DFT results

At the GGA-PBEsol level, BiCa2OSbSr2 (space group I4mm) (uniaxial [001] strain of -2%) shows a lowest optical phonon at the zone centre (negative if imaginary) of 64.13 cm⁻¹. At the MACE-MPA-0 (machine-learned potential) level, Mn4RuTa (space group F-43m) ((111) in-plane biaxial strain of -1%) shows a lowest optical phonon at the zone centre (negative if imaginary) of -40.06 cm⁻¹. According to PET-OMAD-S (machine-learned potential), AlN3Sc2 (space group C2/m) has a lowest optical phonon at the zone centre (negative if imaginary) of 162.5 cm⁻¹. At the GGA-PBEsol level, NZr2 (space group Pnnm) shows a volume of 15.7 Å³/atom. According to HSE, Rb2LaBiS4 (space group P2/m) (at 4 GPa) has a volume of 27.4 Å³/atom. According to r²SCAN, Cs2FeO6Sr (space group Fm-3m) (remark: not the ground state; doubtful) has an energy of formation of -1.33 eV/atom. According to r²SCAN, AsCdPSn (space group I2_12_12_1) has a lattice constant a of 6.003 Å, a lattice constant b of 6.064 Å, a lattice constant c of 11.83 Å, a density of 5.199 g/cm³ and a mean distance to the nearest neighbour of 2.568 Å. At the PET-MAD-S 1.6 (machine-learned potential) level, As4Ga3In3P2 (space group P3m1) shows a volume of 24.7 Å³/atom. According to r²SCAN, Mg2Au3Sb (space group P-3m1) (on the lattice of Mg2Ir3Sb) has a mean distance to the nearest neighbour of 2.626 Å and a mean distance from the Au site to its first shell of neighbours of 2.880 Å. At the r²SCAN level, As2Ga3InP2 (space group P3m1) (at p = 4 GPa) (remark: without LO-TO splitting) shows a top optical phonon of 393 cm-1. According to MACE-MPA-0 (machine-learned potential), GeS2 (space group I-42d) (uniaxial [110] strain of +1.2%) has an energy relative to the unstrained cell of 0.240 meV/atom and a uniaxial stress, positive in tension of 0.251 GPa. At the rMS-RPBEl level, GaAl3N2As2 (space group P3m1) shows a density of states within about 0.2 eV of the Fermi level of 0.112 states/eV per atom. At the MACE-MPA-0 (machine-learned potential) level, MgPb3Se3Te (space group R3m) (remark: without LO-TO splitting) shows a top optical phonon of 242 cm-1. According to SCAN, BeMgSn2As4 (space group I-42m) has a volume of 24.7 Å³/atom. At the rMGGAC level, FRb3Te (space group Pm-3m) (+3% (001) biaxial strain, out-of-plane dimension fixed) shows a calculated smallest direct gap of 3.220 eV. At the HSE level, LiHg2AlSe4 (space group I-4) (+3% biaxial strain in the (110) plane, other dimensions held) shows a calculated smallest direct gap of 1.574 eV. At the r²SCAN level, Br2HgI2Ti2 (space group C2/m) shows an energy of formation of -1.00 eV/atom. According to HSE, La4O8Pt3 (space group I4/mmm) has an energy of formation of -2.23 eV/atom. At the LDA level, AuYZr2 (space group P4mm) (using the YZr2Ni cell parameters) shows a density of states within about 0.2 eV of the Fermi level of 0.827 states/eV per atom and a mean Fermi velocity of 3.387 10⁵ m/s. According to GGA-PBEsol, AsFLaPt (space group P4/nmm) has a density of states within about 0.2 eV of the Fermi level of 0.730 states/eV per atom, a shear modulus (Hill average) of 49.82 GPa, a Young's modulus (Hill average) of 130.9 GPa, an elastic constant C11 of 177.1 GPa, an elastic constant C12 of 91.08 GPa and an elastic constant C13 of 88.49 GPa. At the r²SCAN level, MgNi3S4 (space group P-43m) (using the MnNi3S4 cell parameters) shows a calculated band gap of 0.00 eV. At the PET-OMAD-S (machine-learned potential) level, PbSnSeTe (space group R3m) shows an energy of formation of -0.40 eV/atom. At the r²SCAN level, Cs2F6RbRh (space group R-3) (applied [11-20]–[0001] shear of +2.25%) shows a long-wavelength refractive index (mean over directions) of 1.552. According to PBEsol+D3, CrB-type CaSi (uniaxial [100] strain of -1%) has a volume of 22.5 Å³/atom. Experimentally, unstrained CaSi (Cmcm) has a volume of 24.22 Å³/atom (diffraction).